Simulation summary

Within PET-OMat-S (machine-learned potential), tetragonal Cu2 Ge1 Te4 Zn1 in No. 121 ([001] axis strained uniaxially by -1.5%) (remark: without LO-TO splitting) is found to have a highest phonon wavenumber at q = 0 (without LO–TO splitting) of 213 cm⁻¹. Within DFT-PBEsol, Fe2PtNi5 in P4/mmm is found to have a density ρ of 11.00 g/cc, a mean distance to the closest neighbouring atom of 2.483 Å, an a of 5.061 Å, a unit-cell parameter c of 3.536 Å and a mean distance between the iron site and the 12 closest atoms of 2.521 Å. Within TPSS, monoclinic Au7 In1 O4 in No. 12 (+1% isotropic strain within the (100) plane) (remark: doubtful) is found to have a hole effective mass m<sub>h</sub>* harmonically averaged over directions of 1.267 m_0. orthorhombic Nb2 P3 Ta1 in No. 71 was studied in MACE-MPA-0 (machine-learned potential), where its enthalpy of formation equals -0.55 eV per atom. alpha-cuprous aluminum chloride (+1% [001] uniaxial strain, lateral dimensions fixed) was studied in PBE+D3(BJ), where its elastic strain energy equals -0.020 meV atom⁻¹ and its longitudinal stress in uniaxial tension (+) or compression (−) equals 0.313 GPa. orthorhombic Hf1 La1 N1 O2 in No. 74 was studied in DFT-PBEsol, where its frequency of the lowest Γ-point optical mode (negative values denote imaginary frequencies) equals -86.99 cm⁻¹. Within PBE0@PBE, hexagonal C2 Si1 Sn1 in No. 187 is found to have a calculated bandgap of 1.75 eV. Within DFT-PBEsol, rhombohedral C1 Ge4 Si3 Sn2 in No. 160 (under 4 GPa pressure) is found to have a density of electronic states g(E) within roughly 0.2 eV on either side of the Fermi level of 0.159 states/eV per atom. Within GLLB-SC, rhombohedral Al2 Ba1 O6 Zr1 in No. 155 (under 4 GPa pressure) is found to have a calculated bandgap of 5.59 eV. A two-dimensional crystal of S1 Se1 Sn1 (using the TiSSe cell parameters) was studied in DFT-r2SCAN (remark: doubtful), where its E<sub>vac</sub> − E<sub>CBM</sub> equals 4.45 eV. Within DFT-PBEsol, trigonal Ag1 Cu1 Sn2 in No. 164 is found to have a density ρ of 8.334 g/cc, a mean distance to the closest neighbouring atom of 2.672 Å, an a of 4.208 Å, a unit-cell parameter c of 5.312 Å and a mean distance between the silver site and the 8 closest atoms of 2.808 Å. Mg2ZnO3 in P-3m1 (-1.5% uniaxial strain along [0001], other dimensions held) was studied in GW (G₀W₀@PBE), where its calculated minimum vertical band gap equals 5.325 eV. rhombohedral S7 Se1 Sn4 in No. 160 was studied in DFT-PBE, where its enthalpy of formation equals -0.36 eV per atom. indium(III) nitride (InN) (+3% isotropic strain within the (0001) plane) was studied in DFT-PBEsol, where its atomic volume equals 15.9 Å³/atom. When unstrained InN (P63mc) is measured, the volume is 15.39 Å³/atom (diffraction). Within DFT-PBE, rhombohedral In1 Lu1 O3 in No. 167 is found to have an enthalpy of formation of -2.37 eV per atom. monoclinic Ga5 In1 N6 in No. 8 (-1.5% isotropic strain within the (001) plane) was studied in HSE06@PBE, where its calculated minimum vertical band gap equals 2.535 eV.